DFT results

When CS2 (P4_2/mnm, no. 136) (at 3 GPa) is calculated with HSE06+D3, the calculated min. direct gap is 3.364 eV.
We ran HSE06 on BiAlO3 (R3c) (on the lattice of BiFeO3) and found that its calculated min. direct gap is 4.295 eV.
When Ga3Al2P4As (R3m, no. 160) (+1% biaxial strain in the (0001) plane) is calculated with r²SCAN, the calculated min. direct gap is 1.738 eV.
We ran HSE06+D3 on CSe2 (P4_2/mnm, no. 136) and found that its calculated min. direct gap is 3.260 eV.
When trigonal Te is calculated with r²SCAN, the calculated min. direct gap is 0.595 eV. In the lab, it shows a band gap of 0.34 eV (bulk).
We ran r²SCAN+D4 on Cs2BaF4 (I4/mmm, no. 139) and found that its calculated min. direct gap is 5.870 eV.
When 8H-SiC (P63mc) is calculated with GW (G0W0@HSE06), the calculated min. direct gap is 4.050 eV and the optical transition energy (median) is 8.820 eV. Measurements on SiC (cubic, F-43m) find a smallest direct gap of 6.0 eV (300 K).
When PbMg2Cl6 (P-31m, no. 162) (+3.38% shear strain between [1-100] and [11-20]) is calculated with r²SCAN, the calculated min. direct gap is 4.746 eV.
When C6H18B3Cl6N3Pb3 (R3c, no. 161) is calculated with TM, the calculated min. direct gap is 3.242 eV.
We ran HSE06@PBE on CsLuCl2Br2 (R3m) (at 1.5 GPa) and found that its calculated min. direct gap is 5.898 eV.
We ran PBEsol0 on InGaMgO4 (R3m, no. 160) (-0.8% biaxial strain in the (0001) plane) and found that its calculated min. direct gap is 4.538 eV.
We ran M05-2X on ZnP2 (Pna2_1, no. 33) (at 5 GPa) and found that its calculated min. direct gap is 4.570 eV. When ZnP2 (P41212) at ambient pressure is measured, the smallest direct gap is 2.46 eV (optical spectra).
When BaCa5ZrO8 (Immm, no. 71) is calculated with HSE06, the calculated min. direct gap is 5.056 eV.
When KAg3ZrSe2S2 (Cmm2, no. 35) (+2% biaxial strain in the (001) plane) is calculated with r²SCAN, the calculated min. direct gap is 2.132 eV.
When Rb2AuRhF6 (Fm-3m, no. 225) is calculated with r²SCAN, the calculated min. direct gap is 1.247 eV.
When MoO3-II (P21/m) is calculated with HSE06, the calculated min. direct gap is 4.135 eV and the optical transition energy (median) is 7.113 eV. As measured, MoO3 (orthorhombic alpha-MoO3, Pnma) has a smallest direct gap of 3.2 eV (nanostructure, diffuse reflectance spectroscopy).
We ran HSE06 on ordered W0.75Mo0.25O3 (I4mm, no. 107) (at 9 GPa) and found that its calculated min. direct gap is 1.527 eV.
When RbScS2 (P6_3/mmc, no. 194) is calculated with LMBJ, the calculated min. direct gap is 3.293 eV.
We ran HSE06+D3(BJ) on C16H15 (P-1, no. 2) (at 2 GPa) (remark: doubtful: the cell isn't fully relaxed) and found that its calculated min. direct gap is 1.764 eV.
We ran HSE06 on WSe3O12 (C2, no. 5) (+1% uniaxial strain along [001]) and found that its calculated min. direct gap is 1.591 eV, its E_strain is 0.684 meV atom⁻¹ and its uniaxial stress σ (positive in tension) is 2.686 GPa.
When CsPbCO3H (P-6m2, no. 187) (at 3 GPa) is calculated with HSE06@PBE, the calculated min. direct gap is 1.689 eV.
We ran HSE06 on GaAl5B2N8 (P3m1) and found that its calculated min. direct gap is 4.815 eV.
When MgZnTe2O8 (P2, no. 3) (on the lattice of MgZnW2O8) is calculated with HSE06@PBE, the calculated min. direct gap is 3.060 eV.
We ran revM11 on CdHg5S2Se4 (P1, no. 1) and found that its calculated min. direct gap is 4.396 eV.
When SiN2 (Pa-3, no. 205) (-2.4% biaxial strain in the (001) plane) is calculated with DD-PBE0, the calculated min. direct gap is 7.547 eV.
We ran rev-vdW-DF2 on Cu2TiCl6 (R3) and found that its calculated min. direct gap is 0.948 eV.
When Sr3Al2O6 (I4/mmm, no. 139) (-1.2% biaxial strain in the (100) plane) is calculated with HSE06, the calculated min. direct gap is 3.928 eV. Experiment gives unstrained Sr3Al2O6 (Pa-3) a band gap of 6.3 eV.
We ran PBEsol on SrYKSe3 (Cmcm, no. 63) (remark: doubtful: the cell's symmetry or starting geometry may have kept it from a lower structure) and found that its calculated min. direct gap is 2.087 eV.
When Ag2PbS3 (Cmc21) is calculated with HSE06, the calculated min. direct gap is 0.258 eV.
We ran r²SCAN on a sheet of CdPb5O6 and found that its calculated min. direct gap is 2.621 eV.
We ran HSEsol on AgLi2IrH6 (P-3m1, no. 164) (+1% biaxial strain in the (0001) plane) and found that its calculated min. direct gap is 3.719 eV.
When Hf2SnSe6 (C2/m, no. 12) is calculated with HSE06, the calculated min. direct gap is 1.513 eV.